Computed values

[DFT-LDA] orthorhombic ordered Zr₀.₅Ti₀.₅Si₂ (Amm2), (010)-oriented surface, 7.2 Å film: N(E) within ~0.2 eV of EF = 0.668 states/eV per atom
[HSEsol] LiCuBr2 (Pmn21), (100) surface, 8.0 Å film: calculated smallest direct gap = 3.697 eV
[r2SCAN meta-GGA] hexagonal YTeCl (P6₃mc), (112̄0)-oriented surface, 4.2 Å film: calculated band gap = 2.30 eV
[SevenNet-0 (machine-learned potential)] GaP: mean atomic volume = 20.9 A^3/atom [experiment: volume 20.24 Å³/atom (diffraction)]
[DFT (PBE)] rhombohedral Zn₅Cd₂O₇ (R3m), neutral vacant Zn site (Va_Zn) (site 3 of 5), 42-atom cell: mean radial displacement of the defect's first coordination shell (positive outward) = 0.291 Å, largest displacement magnitude among host-lattice atoms = 0.321 Å
[PET-OMat-S+D3(BJ) (machine-learned potential)] trigonal Mo₂W₂S₅Se₃ (P3m1), neutral vacant W site (Va_W) (next to 6 S), 36-atom cell, from the pure elements: E_form = 5.73 eV
[DFT (PBE)] gamma′-Co₃Ta, (111)-oriented surface, 8.3 Å film (remark: doubtful: it includes the strain energy of another functional's geometry): surface energy per unit area = 2.95 J/m^2
[DFT (PBE)] trigonal ordered ZnS₀.₅Se₀.₅ (P3m1), (112̄0)-oriented surface, 7.9 Å film: conduction band minimum below the vacuum level = 3.69 eV
[DFT (PBE)] Cu2WS2Se2 (Fmm2), sheet, 1 layer (remark: doubtful): VBM depth below vacuum = 5.19 eV
[DFT (PBEsol)] cubic W₃Fe (Fm3̄m), (110)-oriented surface, 6.5 Å film: N(E) within ~0.2 eV of EF = 0.990 states/eV per atom, DOS spin polarization near EF = 2.23 %, largest atomic spin magnetic moment = 1.994 μB
[DFT (PBEsol)] orthorhombic Ag₂AuPd (Pmm2), neutral vacant Ag site (Va_Ag) (next to 6 Ag, 2 Au and 4 Pd), 32-atom cell: N(E) within ~0.4 eV of EF = 0.344 states/eV per atom
[r2SCAN0] Ga2Se2S (P1): calculated widest gap in the density of states around EF = 2.939 eV, calculated E_gap (HOMO-LUMO) = 2.939 eV
[DFT (PBE)] In2S3 (R-3c), (10-11) surface, 11.0 Å film: mean nearest-neighbour (NN) spacing = 2.513 Å, vertical distance between the film's topmost and bottommost nuclei = 10.58 Å, minimum nearest-neighbour distance = 2.441 Å
[DFT (PBEsol)] GeSi3 (Pmc21), (010) surface, 20.1 Å film, hydrogen-capped: VBM depth below vacuum = 4.29 eV
[DFT (PBE)] tetragonal Sc₂O₂Se (I4/mmm): K0 = 97 GPa
[PBE+D3(BJ)] trigonal PtS₂ (P3̄m1), two-dimensional structure, 3 layers: mean nearest-neighbour (NN) spacing = 2.389 Å, separation of the outermost nuclei along the surface normal = 11.92 Å, average interlayer spacing = 4.736 Å
[PBE+D3(BJ)] trigonal MoSTe (P3̄m1), two-dimensional structure, 2 layers: mean nearest-neighbour (NN) spacing = 2.516 Å, separation of the outermost nuclei along the surface normal = 10.06 Å, average interlayer spacing = 6.813 Å
[PBE+D3(BJ)] rhombohedral MoAsI (R3m), two-dimensional structure, 2 layers: cleavage energy = 1.17 J/m^2
[DFT (PBEsol)] orthorhombic NiCo₃Si₈ (Cmmm), Ru at the Co position (Ru_Co) (site 2 of 2), 1 in 6: substitutional energy = 1.02 eV
[r2SCAN+D3(BJ)] tetragonal ordered Mg₀.₅Zn₀.₅Cl₂ (P4̄m2), Li at the Mg position (Li_Mg), 1 in 4: a = 3.708 Å, length of lattice vector c = 10.60 Å, average bond length at the dopant site (4 nearest neighbors) = 2.315 Å, change in average atomic volume = -1.388 %
[r2SCAN meta-GGA] rhombohedral GaInPAs (R3m), (112̄0)-oriented surface, 8.3 Å film: conduction band minimum below the vacuum level = 3.84 eV
[DFT (PBEsol)] rhombohedral PtRh (R3̄m), neutral O interstitial (Oᵢ), 32-atom cell: largest displacement magnitude among host-lattice atoms = 0.245 Å
[WC] CsRbPdBr3Cl3 (C2) (remark: doubtful: it includes the strain energy of another functional's geometry): heat of formation = -1.20 eV atom⁻¹
[r2SCAN+rVV10] monoclinic Mo₂W₂Se₇Te (Cm), neutral Mo-on-Se antisite defect (Mo_Se) (site 1 of 7), 24-atom cell, from the pure elements: E_form = 5.09 eV
[DFT-LDA] AlCl₃, two-dimensional structure: VBM depth below vacuum = 8.09 eV
[PBE+D3(BJ)] rhombohedral Bi (R-3m), (0001) surface, 15.5 Å film: calculated band gap = 0.00 eV [experiment: bulk Bi (R-3m): smallest direct gap 0.01 eV (semimetal, gap at L point, approximate)]
[rev-vdW-DF2] orthorhombic ordered Ga₀.₂Al₀.₈Sb (Imm2), (100)-oriented surface, 8.7 Å film (remark: doubtful: it includes the strain energy of another functional's geometry): surface energy per unit area = 0.65 J/m^2
[DFT (PBE)] Ta2NbCN2 (Amm2), (010) surface, 18.5 Å film: mean nearest-neighbour (NN) spacing = 2.081 Å, vertical distance between the film's topmost and bottommost nuclei = 17.52 Å, minimum nearest-neighbour distance = 1.978 Å
[DFT-LDA] orthorhombic Pd₂LaP₂ (Fmmm): mean atomic volume = 16.8 A^3/atom
[DFT (PBE)] γ-TaNO, (001)-oriented surface, 12.8 Å film: conduction band minimum below the vacuum level = 4.37 eV
[DFT (PBE)] SnTiSe₃S, two-dimensional structure: mean nearest-neighbour (NN) spacing = 2.551 Å, separation of the outermost nuclei along the surface normal = 3.141 Å, a = 3.617 Å, b-axis length = 6.606 Å, average distance d_avg from S to the 3 nearest atoms = 2.532 Å, average distance d_avg from Se to the 3 nearest atoms = 2.678 Å
[DFT (PBE)] rhombohedral Co₂NbScSb₂ (R3m), (112̄0)-oriented surface, 8.3 Å film (remark: doubtful: the gap is so narrow that the bands may be crossed or inverted): calculated smallest direct gap = 0.105 eV